Calculated properties

Formula; Symmetry; Case; Method; Volume per atom [Å³/atom]; observed
NbRu₂Al; P4/mmm, tetragonal; +1.2% uniaxial strain along [100]; DFT (PBE); 15; unstrained NbRu2Al (Fm-3m): volume 14.43 Å³/atom (diffraction)
InGaPAs; Pm, monoclinic; -; PET-MAD-S 1.6+D3(BJ) (machine-learned potential); 24; -